Simulation summary

PBE+U gives Rb3Co2O4 (Cmcm) a mean atomic volume of 18.6 Å^3/atom.
r2SCAN+rVV10 predicts that Ga$_{5}$InN$_{6}$ (P3m1) (+1% equibiaxial strain in (0001)) has a mean atomic volume of 12.1 Å^3/atom.
PBEsol gives CdCuS$_{2}$ (P3m1) a mean atomic volume of 20.4 Å^3/atom.
Experimentally, NiMn (P4/mmm) at ambient pressure has a volume of 11.89 Å³/atom (diffraction). MEAM (force field) predicts that NiMn (Amm2) (15 GPa) has a mean atomic volume of 10.8 Å^3/atom.
In experiments on InSb (F-43m), the volume is 33.98 Å³/atom (diffraction). RPBE predicts that zincblende indium antimonide has a mean atomic volume of 37.9 Å^3/atom.
PBE gives ZrTiN2 (P4/mmm) (-0.8% biaxial strain in the (001) plane) a mean atomic volume of 10.9 Å^3/atom.
As measured, unstrained PbS (Fm-3m) has a volume of 26.06 Å³/atom (250 K, diffraction). MACE-MPA-0 (machine-learned potential) gives rocksalt lead(II) sulfide (+2.25% equibiaxial strain in (001)) a mean atomic volume of 28.3 Å^3/atom.
PBEsol predicts that HfSiCSn (Pmm2) has a mean atomic volume of 18.0 Å^3/atom.